Calculations on a neutral Zn-on-Cd antisite in ZnCd3Se4 (space group P-43m) (32-atom cell, from the pure elements) with PBEsol yield a formation energy of -0.1 eV. Calculations on the (010) surface of SnZnO2 (space group Pm) (15.3 Å film) with vdW-DF2 yield an electron affinity (EA) of 3.6 eV. Calculations on the AgYS2(001) surface (space group P-42_1m) (4.1 Å thick film) with HSE06 yield an average nearest-neighbour interatomic distance of 2.625 Å, a film thickness measured between the outermost atomic centers of 2.477 Å and a minimum nearest-neighbour distance of 2.625 Å. With r²SCAN, we obtain for PdTi4S8 (space group I-4m2) an a-axis length of 7.082 Å and a c lattice constant of 10.02 Å. Calculations on the (110) surface of Zn2SeTe (space group I-42d) (18.6 Å film) with SOGGA (remark: doubtful: it includes the strain energy of another functional's geometry) yield a surface formation energy of 0.4 J/m2. Calculations on the (001) surface of RhGe (space group Pnma) (12.9 Å film) with WC yield a vacuum work function of 4.6 eV. Calculations on the Gd2Si2O7(010) surface (space group P2_1/c) (16.5 Å thick film) with HSE06 yield an electron affinity (EA) of 1.7 eV. With optB88-vdW, we obtain for Pd_{V} in t-VLaO4 (1 out of 6) (remark: doubtful: it includes the strain energy of another functional's geometry) a substitution energy of 10.7 eV. With PBEsol, we obtain for Ni2HoB2C (space group I4/mmm) an a-axis length of 3.486 Å, a c lattice constant of 10.34 Å, a mass density of 8.354 g/cm3, an average nearest-neighbour interatomic distance of 1.842 Å and a minimum nearest-neighbour distance of 1.489 Å. In experiments on it, a = 3.527, c = 10.56 Å (diffraction). With PBEsol+D3, we obtain for neutral H_{i} in Ga4Se3S (space group Pmn2_1) (32-atom supercell, referenced to the pure elements) (remark: doubtful: it includes the strain energy of another functional's geometry) a formation energy of 1.5 eV. With PET-OMAD-S (machine-learned potential), we obtain for Y2CaSe4 (space group Imma) a ΔH_f of -1.9 eV atom⁻¹. With PET-OMAD-S (machine-learned potential), we obtain for the BiInMg(110) surface (space group F-43m) (7.4 Å thick film) a surface formation energy of 0.5 J/m2. Calculations on neutral Va_{Pd} in PdMo2V3 (space group P4/mmm) (24-atom host supercell) with MVS yield a density of electronic states g(E) within roughly 0.4 eV on either side of the Fermi level of 0.913 states/eV per atom. Calculations on the (11-20) surface of Sn2AsTe (space group R-3m) (6.3 Å film) with v2-sregTM yield a vacuum work function of 4.6 eV. With r²SCAN, we obtain for neutral Hf_{Rh} in RhHfP (space group P31m) (27-atom supercell, referenced to the pure elements) a formation energy of 1.5 eV. Calculations on neutral Zr_{i} in ZrYP2 (space group R-3m) (28-atom supercell, referenced to the pure elements) with r²SCAN yield a formation energy of 5.2 eV. Calculations on neutral H_{i} in Ir3Ca2Si (space group R-3m) (24-atom supercell, referenced to the pure elements) with r²SCAN yield a formation energy of -0.1 eV. Calculations on Pb_{Al} in Al2NbTi5C4 (space group P-3m1) (with 25% lead) with r²SCAN yield a density of electronic states g(E) within roughly 0.4 eV on either side of the Fermi level of 0.326 states/eV per atom. Calculations on Sb_{S} (site 5 of 8) in Zn3Cd4MgS8 (space group P3m1) (1 out of 24) with r²SCAN (remark: doubtful: two programs disagree under PBEsol) yield a total spin magnetic moment of the cell of 1 Bohr magnetons. With r²SCAN, we obtain for the Sc3SeS2(100) surface (space group Immm) (3.7 Å thick film) an average nearest-neighbour interatomic distance of 2.466 Å, a film thickness measured between the outermost atomic centers of 3.369 Å and a minimum nearest-neighbour distance of 2.428 Å. Calculations on Be_{Sn} in rock-salt SnSe (1 out of 27) with SevenNet-0 (machine-learned potential) yield a substitution energy of -0.1 eV. With SOGGA, we obtain for RbMnBr3 (space group P63/mmc) (remark: not the ground state) a volume per atom of 30 Å³ per atom. Measurements on it find a volume of 31.55 Å³/atom (diffraction). With HISS, we obtain for the HgCaBr2(11-20) surface (space group R-3m) (4.1 Å thick film) an electron affinity (EA) of 2.2 eV. Calculations on GaInS2 (space group P2_1/m) with r²SCAN+D3(BJ)-ATM yield a ΔH_f of -0.7 eV atom⁻¹. Calculations on the AlPtCa(10-10) surface (space group P-62m) (17.8 Å thick film) with r²SCAN yield a surface formation energy of 1.1 J/m2. With PBEsol, we obtain for a neutral Pt vacancy (site 2 of 4) in SrPt4ZnSb (space group P-1) (42-atom cell) a density of electronic states g(E) within roughly 0.4 eV on either side of the Fermi level of 0.362 states/eV per atom. Calculations on a neutral N interstitial in IrRh2Al8 (space group P1) (33-atom cell, from the pure elements) with vdW-DF-cx (remark: doubtful: it includes the strain energy of another functional's geometry) yield a formation energy of -0.3 eV. With r²SCAN, we obtain for Sc_{Zr} (site 1 of 2) in GaCuZr (space group P-6m2) (1 out of 12) a density of electronic states g(E) within roughly 0.4 eV on either side of the Fermi level of 0.413 states/eV per atom. With PET-OMat-S (machine-learned potential), we obtain for AlGa2PAs2 (space group Imm2) a ΔH_f of -0.4 eV atom⁻¹. Calculations on neutral Vac_{Ca} in MgCaBa (space group I4mm) (27-atom host supercell) with r²SCAN yield an average outward movement of the atoms coordinating the defect site of -0.618 Å and a displacement d_max of the most displaced host atom of 0.621 Å. With PBEsol, we obtain for La3NPSb (space group P21/m) a lowest optical-branch frequency at the BZ center (negative for an imaginary mode) of 46.81 cm^-1. With r²SCAN, we obtain for Mg3Rh3Ge (space group R-3m) a density of electronic states g(E) within roughly 0.4 eV on either side of the Fermi level of 0.203 states/eV per atom.